Calculated properties

rutile MgF2 (P42/mnm), -4.5% uniaxial strain along [100] by GGA-PBEsol (remark: without LO-TO splitting) -> top optical phonon 516 cm⁻¹ [experiment: unstrained MgF2 (P42/mnm): highest zone-centre phonon = 515 cm⁻¹ (polarized Raman scattering at room temperature)]
HfVS₄ (No. 164), (0001) in-plane biaxial strain of -1.2% by rev-vdW-DF2 -> strain normal to the (0001) plane 0.603 %
6H-germanium carbide (No. 186), P63mc configuration 2 prior to optimization by LDA -> energy of formation 0.38 eV per atom
LiSbS₂ (No. 123) by PET-MAD-S 1.6 (machine-learned potential) -> volume 19.9 Å³ per atom
Nb4Te3SSe4, sheet by LDA (remark: doubtful) -> work function 5.20 eV
KScHf₂O₆ (No. 38) by r²SCAN -> energy of formation -3.45 eV per atom
FeB-type titanium monosilicide (No. 62) by GGA-PBE (remark: doubtful: it includes the strain energy of another functional's geometry) -> energy of formation -0.75 eV per atom [experiment: formation enthalpy = -39.2 kcal/mol (298 K)]
Ta₂Nb₂MoC₅ (No. 166) by GGA-PBE -> lattice constant a 3.152 Å, lattice constant c 38.62 Å, density 10.55 g/cm³, mean distance to the nearest neighbour 2.224 Å, shortest distance from Mo to its first shell of neighbours 2.205 Å, longest distance from Mo to its first shell of neighbours 2.205 Å
CdSn₅O₆ (No. 99) by PBE+D3(BJ) (remark: doubtful: the gap is so narrow that the bands may be crossed or inverted) -> calculated smallest direct gap 1.012 eV
lanthanum diiodide, 2D form, +1.6% equibiaxial in-plane strain by r²SCAN -> density of states within about 0.2 eV of the Fermi level 0.406 states/eV per atom, energy relative to the unstrained cell 5.795 meV/atom, mean in-plane stress, positive in tension 1.022 N/m
Sn₂S₂SeTe (No. 156), (0001) in-plane biaxial strain of +2% by PBE+D3(BJ) -> strain normal to the (0001) plane -1.926 %
Li₂AuSb (No. 216), +1.6% axial strain in the [111] direction by r²SCAN -> lattice constant a 6.567 Å, density 7.802 g/cm³, mean distance to the nearest neighbour 2.828 Å, shortest distance from Au to its first shell of neighbours 2.825 Å, longest distance from Au to its first shell of neighbours 2.899 Å, mean transverse strain -0.284 % [experiment: unstrained Li2AuSb (ordered Zintl phase, F-43m): a = 6.441 Å]